First-principles data

V3O7 (Pmmn) by r2SCAN -> volume per atom 12 A^3/atom
LaNbO$_{4}$ (lanthanum niobate) (I4$_{1}$/amd) by r2SCAN -> volume per atom 17 A^3/atom; vs measured: LaNbO4 (C2/c): volume = 13.95 Å³/atom (diffraction)